compound, symmetry, case, method, remark, result, expt.
Zr3Se2S4, P-1, "freestanding sheet, number of layers: 2", HSE06@PBE, -, EA 4.79 eV, -
wurtzite carborundum(10-10) surface, -, 8.0 Å thick hydrogen-passivated film, LDA, -, theoretical energy band gap 2.85 eV, "bulk SiC (2H, P63mc): band gap 3.2 eV"
HfZrN2, P4/mmm, "(110) surface, 9.0 Å film", LDA, doubtful: it includes the strain energy of another functional's geometry, γ_surf 1.87 J m⁻², -
Sc4InN5, I4/mmm, -, HSE03, -, theoretical energy band gap 1.06 eV, -
Bi2S3 (bismuth trisulfide), R-3m, "freestanding sheet, number of layers: 2", r2SCAN+D3(BJ), -, mean distance to the closest neighbouring atom 2.773 Å; vertical distance between the top and bottom atoms 15.97 Å; average spacing between neighboring layers 9.367 Å, -
NaRbH2O2, Pm, "Cs substitutional on Rb (CsRb), sublattice concentration 1/6", HSE06@PBE, -, theoretical maximum bandgap in the neighbourhood of the Fermi energy 4.214 eV; theoretical energy gap between occupied and unoccupied states 4.214 eV, -
NiZrSi2(100) surface, Pmn21, slab thickness = 7.7 Å, LDA, doubtful: it includes the strain energy of another functional's geometry, γ_surf 1.74 J m⁻², -
AuBr (gold monobromide), P42/ncm, +1.2% biaxial strain in the (001) plane, PBE+D3(BJ), -, unit-cell edge length a 4.256 Å; lattice constant c 12.15 Å, "unstrained AuBr (P42/ncm): a = 4.296, c = 12.146 Å (diffraction)"
Ge11Si, P3m1, "neutral Si on the Ge site (SiGe) (site 8 of 11), supercell of 48 atoms", PBE, -, theoretical energy gap between occupied and unoccupied states 0.000 eV, -
SnSSe, P3m1, "sheet, 2 layers", PET-OMAD-S+D3(BJ) (machine-learned potential), -, energy of cleavage 0.61 J m⁻², -
elpasolite caesium silver indium chloride, -, -, PET-OMAD-S (machine-learned potential), -, atomic volume 28.0 Å3/atom, "volume 28.68 Å³/atom (213 K, diffraction)"
SnSi4C3Ge2, P3m1, "Ga substitutional on Si (GaSi) (site 4 of 4), dopant: Ga, 25%", PBE, -, mean density of states in a window of roughly ±0.4 eV centred on EF 0.140 states/eV per atom, -
Cu2NI(100) surface, C2, slab thickness = 4.7 Å, PBE+D4, -, valence band maximum below the vacuum level 5.46 eV, -
ordered AlSe0.5S0.5, P-6m2, "P substitutional on Se (PSe), (0001)-oriented, in-plane biaxial strain of -2.25%, 1 of 8 sites doped", PBE+D3(BJ), "doubtful: the moment doesn't fit the electron count, so bands are partly filled on this k-mesh", total magnetization of the cell 0.556 μ_B; largest local spin magnetic moment μ_spin 0.058 μ_B, -
NaBiS2, R-3m, "(11-20) surface, 6.0 Å film", PBEsol, -, theoretical energy band gap 0.47 eV, "NaBiS2 (alloy, Fm-3m): band gap 1.4 eV (nanostructure, optical absorption)"
zinc-blende magnesium telluride(110) surface, -, slab thickness = 16.1 Å, HSE06, -, valence band maximum below the vacuum level 6.38 eV, -
BN (boron nitride), P-6m2, "C substitutional on N (CN) (site 1 of 2), dopant: C, 7.14%", mBJ, -, total magnetization of the cell 1 μ_B; largest local spin magnetic moment μ_spin 0.343 μ_B, -
WMo3S8, Pmm2, "neutral S vacancy (site 1 of 4), 24-atom cell, from the pure elements", PBE+D3(BJ), -, defect formation energy 3.32 eV, -
tetragonal lanthanum oxide chloride(100) surface, -, slab thickness = 6.2 Å, HSE06@PBE, -, valence band maximum below the vacuum level 6.54 eV, -
AuAgSSe(11-20) surface, R3m, slab thickness = 8.0 Å, PBEsol, -, work function 5.77 eV, -
ordered Ge0.5Si0.5O2(100) surface, Pmn21, slab thickness = 5.6 Å, PBEsol, -, mean distance to the closest neighbouring atom 1.716 Å; film thickness measured between the outermost atomic centers 5.888 Å; shortest interatomic distance 1.672 Å, -
ordered WGe0.5Si1.5(010) surface, Amm2, slab thickness = 9.2 Å, rSCAN, doubtful, mean density of states in a window of roughly ±0.2 eV centred on EF 0.454 states/eV per atom, -
TaVO5, Pmn21, -, r2SCAN, -, theoretical energy band gap 1.89 eV, -
MnPbCl2I2, P2/m, "freestanding sheet, number of layers: 2", LDA, -, valence band maximum below the vacuum level 6.02 eV, -